Calculations on BaCu2As2 (P4/nmm) with r2SCAN meta-GGA yield a volume of 19.9 Å³/atom.
With r2SCAN meta-GGA, we obtain for LiRhH (P4/mmm) a volume of 9.2 Å³/atom.
Calculations on NaLiTl (P-3m1) with r2SCAN meta-GGA yield a volume of 23.7 Å³/atom.
With r2SCAN+rVV10, we obtain for Li3PO2S2 (Pbca) a volume of 13.7 Å³/atom.
Calculations on Hg6TlIn4 (P4/mmm) with r2SCAN meta-GGA yield a volume of 27.1 Å³/atom.
Calculations on RbHTe (P-3m1) with r2SCAN meta-GGA yield a volume of 36.1 Å³/atom.
Calculations on CuGePSe (R3m) with r2SCAN meta-GGA yield a volume of 20.3 Å³/atom.
With r2SCAN meta-GGA, we obtain for HfTa12O29 (I-4m2) a volume of 13.1 Å³/atom.
Calculations on ScFeAl5 (P4/mmm) with r2SCAN meta-GGA yield a volume of 16.3 Å³/atom.
With r2SCAN+rVV10, we obtain for Ag3TeI (R3) a volume of 26.2 Å³/atom.
With r2SCAN meta-GGA, we obtain for CaAlSiO4(OH) (P212121) a volume of 9.5 Å³/atom. Measurements on it find a volume of 9.51 Å³/atom (diffraction).
Calculations on LaSbF6 (Amm2) with r2SCAN+rVV10 yield a volume of 13.6 Å³/atom.
Calculations on CaHgSn (P63mc) with r2SCAN+rVV10 yield a volume of 25.8 Å³/atom.
Calculations on perovskite potassium magnesium hydride with HSE06+D3 yield a volume of 12.0 Å³/atom. Measurements on KMgH3 (Pm-3m) find a volume of 13.04 Å³/atom (diffraction).
Calculations on Ruddlesden–Popper Sr3Ti2O7 (I4/mmm) with r2SCAN+rVV10 yield a volume of 12.8 Å³/atom. As measured, Sr3Ti2O7 (I4/mmm) has a volume of 12.92 Å³/atom (diffraction).
With r2SCAN+rVV10, we obtain for BaPt (P63/mmc) a volume of 29.9 Å³/atom. In experiments on it, the volume is 30.01 Å³/atom (293 K, diffraction).